According to TPSSh, rhombohedral CsSbZn (R3m, #160) has a calculated direct band gap of 1.117 eV.

At the HISS level, rhombohedral Ga5P3Sb2 (R3m, #160) ((11-20) biaxial strain, ε = +1%) shows a calculated direct band gap of 0.504 eV, a strain energy of 2.658 meV/atom and an average in-plane normal stress (+ tensile, − compressive) of 1.788 GPa.

At the N12-SX level, monoclinic Br4InNaRb2 (P2/m, #10) shows a calculated direct band gap of 3.872 eV.

According to DFT-PBEsol, tetragonal CaS4Sr3 (P4/mmm, #123) has a calculated direct band gap of 2.252 eV.

At the hybrid DFT (HSE06) level, tetragonal O4SnTi (I-4m2, #119) ((001) biaxial strain, ε = +4.5%) shows a calculated direct band gap of 4.066 eV.

At the HSE06+D3 level, monoclinic Br5ILi2Te (Cm, #8) (-2% uniaxial strain parallel to [100]) shows a calculated direct band gap of 2.860 eV, a strain energy of 1.239 meV/atom and a uniaxial stress (+ tensile, − compressive) of -0.662 GPa.

At the PBE0+SOC level, rhombohedral B2CaHfO6 (R-3c, #167) ((0001) biaxial strain, ε = -2.4%) shows a calculated direct band gap of 7.703 eV.

At the r2SCAN+D4 level, In3AlP2As2 (Amm2) shows a calculated direct band gap of 0.999 eV.

According to DD-r2SCANH, tetragonal lead titanium oxide (+2% strain along the [100] axis, no transverse cell relaxation) has a calculated direct band gap of 4.430 eV.

According to PBEsol+D3, rhombohedral BaSrTe2 (R-3m, #166) has a calculated direct band gap of 2.355 eV.

According to hybrid DFT (HSE06), tetragonal Ca4OP2 (I4/mmm, #139) has a calculated direct band gap of 2.345 eV.

According to M06-SX, K2Zn2PAs (P-6m2) has a calculated direct band gap of 1.320 eV.

At the DFT (LDA) level, NaHf2N3 (P-3m1) shows a calculated direct band gap of 2.546 eV.

At the hybrid DFT (HSE06) level, fergusonite lanthanum orthoniobate (C2/c, #15) (-1.6% uniaxial strain parallel to [001]) shows a calculated direct band gap of 5.397 eV. In experiments on unstrained LaNbO4 (monoclinic fergusonite, C2/c), the band gap is 4.35 eV (powder, UV-vis diffuse reflectance).

At the hybrid DFT (HSE06) level, orthorhombic Ge2HfO8Si (Cmmm, #65) shows a calculated direct band gap of 4.287 eV.

At the hybrid DFT (HSE06) level, trigonal Ba5O15Ta4 (P-3m1, #164) ((0001) biaxial strain, ε = +2%) shows a calculated direct band gap of 4.426 eV.

At the SCAN+rVV10 level, ZrSe3 (P21/m) (+3% biaxial strain in the (001) plane) shows a calculated direct band gap of 1.115 eV.

According to hybrid DFT (HSE06), MgZn2Se3 (I-4m2) (-2% biaxial strain in the (001) plane) has a calculated direct band gap of 2.773 eV.

At the DFT (r2SCAN) level, tetragonal silver aluminum diselenide (AgAlSe2) (P-4m2, #115) ((001) biaxial strain, ε = +1.2%) shows a calculated direct band gap of 1.242 eV. As measured, unstrained AgAlSe2 (chalcopyrite, I-42d) has a band gap of 2.55 eV.

At the r2SCAN0 level, Mg2Zn2SeTe3 (P-4m2) shows a calculated direct band gap of 3.563 eV.

At the LAK level, monoclinic AsGa2InP2 (Cm, #8) shows a calculated direct band gap of 1.818 eV.

At the B3PW91 level, tetragonal BaBiNa (P4/nmm, #129) shows a calculated direct band gap of 1.417 eV.

According to AM05, YZrTaO6 (P42nm) has a calculated direct band gap of 3.372 eV.

At the hybrid DFT (HSE06) level, Cs2AgTaSe4 (Fddd) (+2% uniaxial strain along [010]) shows a calculated direct band gap of 3.083 eV.